At the AM05 level, fluorite CeO2 (+1.6% strain applied along the [110] axis) shows a calculated smallest direct gap of 1.994 eV. In experiments on unstrained CeO2 (fluorite, Fm-3m), the smallest direct gap is 3.37 eV (powder, diffuse reflectance).
According to PBEsol, Li5NBr2 (space group Immm) (shear strain of +3.38% between the [010] and [100] directions) has an energy relative to the unstrained cell of 1.484 meV/atom and a shear stress of 0.836 GPa.
At the EAM (force field) level, Zr4Ta4Ag3Au (space group I4mm) (remark: doubtful: it relaxed to a cell whose proportions differ from the given one's by over 8%) shows a transverse speed of sound in a polycrystal of 1.913 km/s and an elastic Debye temperature of 237.8 K.
At the PBEsol level, MoRuNi2 (space group I4/mmm) shows a volume of 12 Å³ per atom.
At the r2SCAN level, Ga2Ge2O7 (space group C2/m) shows a hole mass (harmonic mean over directions) of 1.853 m_e.
According to ωB97X, Ge5SSe2Te2 (space group R3m) (+2% biaxial strain in the (0001) plane) (remark: doubtful: the k-mesh, or the interpolation on it, may be too coarse) has a calculated smallest direct gap of 6.268 eV.
At the PET-OMat-S (machine-learned potential) level, ZrIr2Ni (space group P4/mmm) shows a volume of 15 Å³ per atom.
At the r2SCAN level, CsCl-type PdCu shows a volume of 13 Å³ per atom. In the lab, it shows a volume of 13.34 Å³/atom (diffraction).
At the PET-MAD-S 1.6 (machine-learned potential) level, SnPo (space group F-43m) shows a volume of 48 Å³ per atom.
At the AM05 level, Ta5Co (space group Cmmm) shows a density of states within about 0.2 eV of the Fermi level of 0.786 states/eV per atom, a spin polarisation near the Fermi level of 2.40 % and a largest spin moment on one atom of 0.697 μB.
At the LDA level, K3GeSe3 (space group C2/m) (-3.6% biaxial strain in the (010) plane) shows an energy relative to the unstrained cell of 13.32 meV/atom and a mean in-plane stress, positive in tension of -2.184 GPa.
According to LDA, ZrNb3C4 (space group Cmmm) has a density of states within about 0.2 eV of the Fermi level of 0.361 states/eV per atom.
At the optB86b-vdW level, Ba2Au (space group P-3m1) shows a density of states within about 0.2 eV of the Fermi level of 0.830 states/eV per atom and a mean Fermi velocity of 4.252 10⁵ m/s.
At the HSE06 level, GaAl2As3 (space group I-4m2) (at the lattice parameters of GaAl2P3) shows a calculated band gap of 1.9 eV.
According to AFQMC, BiSCl (space group P3m1) has a cohesive energy of 3.042 eV/atom.
According to PBEsol, AuSbAs2 (space group I-42d) has a lowest optical phonon at the zone centre (negative if imaginary) of 26.32 cm⁻¹.